Ba7Sb3N2 in I4/mmm, #139
functional: DFT (PBEsol)
formation energy per atom: -0.9 eV per atom

Sn4Cu in P3121, #152
functional: DFT (PBEsol)
lowest optical phonon frequency at Γ (imaginary shown as negative): 34.48 1/cm

ScTi2CrO6 in R3
functional: PBEsol+DMFT
long-time d-shell moment in the paramagnet (maximum over sites): 2.854 Bohr magnetons
largest instantaneous d-shell moment m_inst: 2.995 Bohr magnetons

Pt2Co3Mo3 in Pmm2, #25
functional: DFT (LDA)
magnetic moment per atom: 0.5 μB/atom

H-type La2Si2O7, +1.5% uniaxial deformation along [010]
functional: DFT (r2SCAN)
longest Si bond length in the first coordination shell: 1.671 angstrom
average Poisson strain: -0.222 %

Ag2SrSeTe in P3m1, #156, +3% isotropic strain within the (10-10) plane
functional: hybrid DFT (HSE06)
average volume per atom: 28 Å³ per atom

CdGa4P4Se in R3m
functional: DFT (r2SCAN)
average volume per atom: 22 Å³ per atom

TaRu2In in Fm-3m, +4.5% shear strain between [110] and [001]
functional: r2SCAN+SOC
remark: doubtful: the average over energy may be far from the value at the Fermi level itself, and can even change the other way
DOS within ~0.2 eV of EF: 0.112 states/eV per atom

Ge5Si7C4 in Pm, #6
functional: PET-OMAD-S (machine-learned potential)
average volume per atom: 15 Å³ per atom

CuPt5 in P4/mmm, #123
functional: DFT (PBEsol)
theoretical electronic band gap: 0.0 eV

RuCoNi in P3m1
functional: DFT (PBEsol)
formation energy per atom: 0.1 eV per atom

TiMn2Se6 in P-3m1, at 3 GPa
functional: hybrid DFT (HSE06)
highest spin magnetic moment among all atomic sites: 3.666 Bohr magnetons

Zn4CuBa5 in P4/mmm, #123
functional: GAM
theoretical electronic band gap: 0.0 eV

AlCuF6 in P-3, #147, -1.6% isotropic strain within the (0001) plane
functional: DFT (r2SCAN)
remark: doubtful
magnetic moment per atom: 0.1 μB/atom

HgPbCs2Cl6 in P4/mmm, #123, ordered P4/mmm structure with 67% unlike-atom pairs
functional: r2SCAN0
remark: doubtful: it includes the strain energy of another functional's geometry
ΔE relative to the Fm-3m configuration: 20.21 meV/atom

SnCdAsSb in Cc, #9, +1% uniaxial deformation along [001]
functional: optPBE-vdW
total energy per atom referenced to zero strain: 0.454 meV/atom
tension-positive uniaxial stress: 0.505 GPa

Cd2CoC10N4O8H14Cl4 in P-1
functional: hybrid DFT (HSE06)
formation energy per atom: -0.7 eV per atom

CoAu2In2 in P3m1
functional: DFT (PBEsol)
magnetic moment per atom: 0.2 μB/atom

Mn2LaSiN in Cmcm, #63, +1.5% uniaxial deformation along [100]
functional: DFT (r2SCAN)
highest spin magnetic moment among all atomic sites: 3.481 Bohr magnetons
total energy per atom referenced to zero strain: 1.708 meV/atom
tension-positive uniaxial stress: 2.270 GPa

Bi4CuPd3Sr2 in P-4m2, #115
functional: LDA+SOC
DOS within ~0.2 eV of EF: 0.445 states/eV per atom

FeCr2S4 in Fd-3m
functional: SevenNet-l3i5 (machine-learned potential)
remark: not the ground state
average volume per atom: 17 Å³ per atom
measured: volume = 17.83 Å³/atom (diffraction)

InPd2La2 in P4/mbm, #127
functional: OFR2
remark: doubtful: it includes the strain energy of another functional's geometry
formation energy per atom: -0.9 eV per atom

Na2BrI, nanosheet, lattice fixed to that of Ag2BrI
functional: HSEsol
theoretical electronic band gap: 4.4 eV

SnCd3S3Se in P4/mmm, #123
functional: hybrid DFT (HSE06)
theoretical electronic band gap: 0.0 eV

Bi2Ba5OSe in P4/mmm, #123
functional: TASK
effective mass of electrons: 0.30 m_e

GaPbInF6 in P312, #149, lattice fixed to that of InCdGaF6
functional: DFT (PBEsol)
strong-absorption edge at α = 10 × 10⁴ cm⁻¹: 3.206 eV
589 nm reflectivity: 11.07 %
refractive index at 589 nm: 1.998
k (589 nm): 0.000
refractive index at 193 nm: 1.605
k (193 nm): 0.592

SnSc2Te4 in I-4m2
functional: r2SCAN+rVV10
remark: doubtful
orientationally averaged effective hole mass (harmonic average): 0.425 m_e

Y5Ge2O12 in C2/m, #12, -3.6% uniaxial deformation along [100]
functional: DFT (PBEsol)
average volume per atom: 12 Å³ per atom

C2H4N2S2 in P21/c
functional: r2SCAN+D3(BJ)
formation energy per atom: 0.0 eV per atom

Al6Nb in C2/m, #12, -0.8% uniaxial deformation along [001]
functional: DFT (r2SCAN)
longest Nb bond length in the first coordination shell: 2.860 angstrom
average Poisson strain: 0.190 %

Mg5CdTe6 in P3m1, #156
functional: mBEEF
average volume per atom: 34 Å³ per atom

AgPt5 in P-62m, #189
functional: DFT (r2SCAN)
remark: without LO-TO splitting
maximum zone-center phonon frequency (no LO-TO splitting): 179 1/cm